Computed values

Task: estimate the DFT (PBEsol) result for InAl7N8 (P3m1) (-1% biaxial strain in the (10-10) plane).
Answer: mh* (harmonic average over directions) 0.802 m₀, strain energy 2.698 meV atom⁻¹ and avg. in-plane stress (+ = tension) -3.814 GPa

Task: estimate the DFT (PBE) result for antifluorite magnesium plumbide.
Answer: volume per atom 29.2 A^3/atom
Experiment gives it a volume of 26.38 Å³/atom (293 K, diffraction).

Task: estimate the DFT (PBEsol) result for MnPd2 (Pnma) (+1% uniaxial strain along [001]).
Answer: unit-cell parameter a 5.402 Å, b-axis length 3.902 Å, length of lattice vector c 8.120 Å, ρ_calc 10.39 g/cm^3, mean nearest-neighbour distance 2.657 Å and minimum first-shell distance around Pd 2.647 Å

Q: What does DFT (PBEsol) give for Ge3Si (P-4m2) (-3% biaxial strain in the (100) plane)?
A: The wavenumber of the lowest-lying optical phonon at the Brillouin zone centre (negative if imaginary) is 72.39 cm-1.

Task: estimate the DFT (PBE) result for ordered InP0.5As0.5 (P-4m2, tetragonal) (-3% isotropic strain within the (001) plane) (remark: without LO-TO splitting).
Answer: highest-frequency Γ mode without LO–TO splitting 293 cm-1

Task: estimate the vdW-DF-C09 result for ordered ReS1.5Te0.5 (P3m1, trigonal).
Answer: theoretical E_gap 0.00 eV

Q: What does SevenNet-0 (machine-learned potential) give for LuF3 (P-3m1) (-2.4% uniaxial strain along [0001]) (remark: without LO-TO splitting)?
A: The highest-frequency Γ mode without LO–TO splitting is 480 cm-1.
Measurements on unstrained LuF3 (Pnma) find a highest zone-centre phonon of 528 cm⁻¹ (295 K, polarized Raman).

Task: estimate the WC result for Pd1 Pt4 (R-3m, rhombohedral) (+1.6% isotropic strain within the (0001) plane).
Answer: DOS within ~0.2 eV of EF 1.887 states/eV per atom

Q: What does DFT (PBEsol) give for Ti3HfCP3 (R3m) (-4.5% uniaxial strain along [0001])?
A: The DOS within ~0.2 eV of EF is 0.514 states/eV per atom.

Q: What does DFT (PBEsol) give for Ir1 O4 Ti1 (P21/c, monoclinic) (-0.5% [001] uniaxial strain)?
A: The maximum distance from O to its first-shell neighbors is 2.015 Å and the mean strain normal to the load axis is 0.199 %.

Task: estimate the r2SCAN+SOC result for a two-dimensional crystal of titanium diselenide (remark: doubtful).
Answer: work function Φ 5.43 eV

Q: What does r2SCAN meta-GGA give for CdHgTe2 (Cm)?
A: The unit-cell parameter a is 15.38 Å, the b-axis length is 4.647 Å, the length of lattice vector c is 13.12 Å, the ρ_calc is 6.669 g/cm^3 and the mean nearest-neighbour distance is 2.841 Å.

Task: estimate the PBE+D3(BJ) result for Bi2 Sb1 Te3 (P3m1, trigonal) (+1.2% [1-100] uniaxial strain).
Answer: unit-cell parameter a 4.418 Å, length of lattice vector c 23.56 Å, ρ_calc 7.749 g/cm^3, mean nearest-neighbour distance 3.077 Å, minimum first-shell distance around Te 3.017 Å and maximum distance from Te to its first-shell neighbors 3.423 Å

Task: estimate the rev-vdW-DF2 result for Mo3 Re1 S8 (Pmm2, orthorhombic) (-3% isotropic strain within the (010) plane).
Answer: DOS within ~0.4 eV of EF 0.223 states/eV per atom, strain energy 24.56 meV atom⁻¹ and avg. in-plane stress (+ = tension) -7.675 GPa

Task: estimate the DFT (PBEsol) result for Ta3Nb4N7 (C2/m) (at 1.5 GPa).
Answer: volume per atom 10.5 A^3/atom

Task: estimate the rev-vdW-DF2 result for Cl6 Mn1 Pb1 (R3, rhombohedral).
Answer: electron effective mass 1.25 m₀

Q: What does r2SCAN+D3(BJ)-ATM give for Bi1 K2 O6 Ta1 (Fm-3m, cubic) (remark: doubtful)?
A: The mh* (harmonic average over directions) is 1.418 m₀.

Q: What does MACE-MPA-0 (machine-learned potential) give for Mn3IrAl3Sn (P-6m2) (-0.8% biaxial strain in the (0001) plane)?
A: The volume per atom is 14.4 A^3/atom.

Task: estimate the DFT (PBEsol) result for BaLaFe2O6 (Fm-3m) (-3% uniaxial strain along [111]).
Answer: net magnetization 0.64 μ_B/atom

Q: What does rev-vdW-DF2 give for Cd4 Se1 Sn1 Te4 (P4mm, tetragonal) (at the lattice parameters of Pb4SnSeTe4)?
A: The mean nearest-neighbour distance is 2.928 Å and the Cd-site bond length averaged over the 4 nearest neighbours is 2.967 Å.

Q: What does PET-OMat-S (machine-learned potential) give for Ga1 In1 N4 Sc2 (I-4m2, tetragonal) (+1.5% [100]/[001] shear strain)?
A: The strain energy is 0.292 meV atom⁻¹ and the shear stress component is 1.963 GPa.

Q: What does PET-OMat-S (machine-learned potential) give for barium zirconium sulfide (P63/mmc, hexagonal)?
A: The wavenumber of the lowest-lying optical phonon at the Brillouin zone centre (negative if imaginary) is -107.1 cm-1.

Q: What does GFN1-xTB (tight binding) give for Ag3 Br2 Cl1 (P-3m1, trigonal)?
A: The volume per atom is 24.0 A^3/atom.

Q: What does DFT-LDA give for NbW2CN2 (P-6m2) (+2.4% uniaxial strain along [0001])?
A: The theoretical E_gap is 0.00 eV.